Q: What does DFT (PBE) give for Ni4CoFe3 in Pm, monoclinic?
A: The D(E) averaged from about 0.4 eV below to about 0.4 eV above EF is 0.956 states/eV per atom, the spin polarization ratio near the Fermi energy is -53.31 % and the largest local magnetic moment (spin contribution) is 2.606 μB.

Measurements on KZnF3 (Pm-3m) find a volume of 13.29 Å³/atom (diffraction).
Task: estimate the DFT (PBE) result for cubic perovskite potassium zinc fluoride.
Answer: volume per atom 14.1 Å³/atom

Q: What does MACE-MPA-0 (machine-learned potential) give for GaAlIn6P8 in Pm, monoclinic?
A: The formation energy per atom is -0.28 eV per atom.

Task: estimate the RPBE+D3 result for a neutral native aluminum interstitial in tetragonal gamma-lithium aluminum oxide (32-atom supercell).
Answer: theoretical maximum bandgap in the neighbourhood of the Fermi energy 1.668 eV and theoretical gap between the highest occupied and lowest unoccupied levels 0.594 eV

Task: estimate the DFT (LDA) result for the (10-10) surface of Pb2SSe in R-3m, rhombohedral (6.1-Å-thick slab) (remark: doubtful: it includes the strain energy of another functional's geometry).
Answer: surface energy γ 0.57 J m-2

Measurements on MgGeN2 (Pna21) find a band gap of 4.28 eV (film, optical transmittance).
Task: estimate the DFT (PBEsol) result for orthorhombic MgGeN2 in Pna21.
Answer: theoretical maximum bandgap in the neighbourhood of the Fermi energy 2.988 eV and theoretical gap between the highest occupied and lowest unoccupied levels 2.988 eV

Q: What does DFT (r2SCAN) give for CdHfO3 in C2/m?
A: The theoretical Eg (direct) is 3.242 eV.

Q: What does PET-OMAD-S (machine-learned potential) give for a two-dimensional structure of Bi4S3Te3 in C2/m, monoclinic (1-layer-thick film) (remark: doubtful: it includes the strain energy of another functional's geometry)?
A: The formation energy per atom is -0.25 eV per atom.

Task: estimate the DFT (PBEsol) result for Hf substituting for Nb (site 1 of 2) in TaNbSi4 in P2 (1 in 6).
Answer: D(E) averaged from about 0.4 eV below to about 0.4 eV above EF 0.301 states/eV per atom

Task: estimate the PET-OMat-S (machine-learned potential) result for the (100) surface of Rh2GeSi in Pmn21, orthorhombic (9.6-Å-thick slab).
Answer: surface energy γ 1.46 J m-2

Experiment gives HgSe (F-43m) an ionisation energy of 5.8 eV (photoelectric threshold).
Task: estimate the hybrid DFT (HSE06) result for the (110) surface of tiemannite (mercury selenide) (4.3-Å-thick slab).
Answer: valence band maximum below the vacuum level 5.85 eV

Task: estimate the MACE-MPA-0 (machine-learned potential) result for MoWReO9 in P2/m, monoclinic.
Answer: Voigt–Reuss–Hill shear modulus 92.78 GPa, Hill Young's modulus EH 232.6 GPa and highest Γ-point phonon frequency of the simulation cell 865.2 cm-1

Q: What does DFT (PBE) give for a (11-20) slab of In2SbBi (thickness ≈ 7 Å, indexed as {110} in the underlying cubic cell, P substituted for the outermost Bi)?
A: The valence band maximum below the vacuum level is 4.79 eV.

Task: estimate the DFT (PBEsol) result for the (010) surface of PtHfSi in Pnma, orthorhombic (3.9-Å-thick slab).
Answer: WF 4.52 eV

Task: estimate the DFT (PBE) result for a neutral carbon vacancy (site 2 of 2) in Si3C2 in R-3m, rhombohedral (in the silicon-rich limit, using a cell of 40 atoms).
Answer: formation enthalpy 3.28 eV

Q: What does rev-vdW-DF2 give for selenium disulfide in C2, monoclinic?
A: The hole effective mass mh* harmonically averaged over directions is 0.455 m_e.